Q: What does MACE-MPA-0 (machine-learned potential) give for trigonal SnPb₂S₂Te [P3̄m1]?
A: The lowest optical phonon at the zone centre (negative if imaginary) is -33.26 cm⁻¹.

Task: estimate the DFT-PBEsol result for orthorhombic IrTa [Cmcm].
Answer: phonon-limited resistivity at 300 K 26.3 μΩ cm

Task: estimate the DFT-HSE06 result for TiVO3 [R3c] (remark: not the ground state).
Answer: volume 10.4 Å³/atom

Q: What does DFT-PBEsol give for V5Pd [Cmmm] (-2.25% uniaxial strain along [001])?
A: The density of states within about 0.2 eV of the Fermi level is 0.866 states/eV per atom, the energy relative to the unstrained cell is 4.351 meV/atom and the uniaxial stress, positive in tension is -5.125 GPa.

Task: estimate the PET-OMat-S (machine-learned potential) result for cubic SnSrBa [F4̄3m].
Answer: lowest optical phonon at the zone centre (negative if imaginary) 90.30 cm⁻¹

Task: estimate the DFT-r2SCAN result for tetragonal Al₂Ag₂La [I4/mmm] (+1% strain applied along the [110] axis).
Answer: calculated band gap 0.00 eV

Q: What does DFT-PBEsol give for FeP [I41md] (remark: without LO-TO splitting)?
A: The highest zone-center phonon frequency is 427 cm-1.

Q: What does PET-OMAD-S (machine-learned potential) give for orthorhombic Mo₃Ti₃Si₄ [Amm2]?
A: The lowest optical phonon at the zone centre (negative if imaginary) is 121.7 cm⁻¹.

Task: estimate the DFT-r2SCAN result for monoclinic SnAu₂MgSe₃Te [Cm].
Answer: formation energy -0.40 eV/atom

Q: What does DFT-HSE06 give for orthorhombic AlSc₂N₃ [Immm]?
A: The lattice constant a is 3.066 Å, the lattice constant b is 4.433 Å, the lattice constant c is 9.186 Å, the density is 4.227 g/cm³, the mean distance to the nearest neighbour is 2.128 Å and the shortest distance from N to its first shell of neighbours is 2.094 Å.

Q: What does MEAM (force field) give for zinc-blende aluminum nitride (-3% strain applied along the [110] axis)?
A: The volume is 10.3 Å³/atom.
As measured, unstrained AlN (P63mc) has a volume of 10.43 Å³/atom (diffraction).

Q: What does DFT-HSE06 give for hexagonal Ni₂HfGe [P6₃/mmc]?
A: The calculated band gap is 0.00 eV.

Q: What does DFT-r2SCAN give for monoclinic GaLi₃Ca₂ [Cm]?
A: The volume is 24.9 Å³/atom.

Q: What does DFT (LDA) give for trigonal Sn₂Sb₂Te₅ [P3̄m1]?
A: The lowest optical phonon at the zone centre (negative if imaginary) is 31.77 cm⁻¹.

Q: What does DFT-r2SCAN give for orthorhombic GaAlNb₂Zr₂ [Cmcm]?
A: The density of states within about 0.4 eV of the Fermi level is 0.762 states/eV per atom and the highest zone-centre vibration of the computed cell is 336.5 cm⁻¹.

Q: What does DFT-HSE06 give for MgCO3 [P321]?
A: The calculated band gap is 6.93 eV.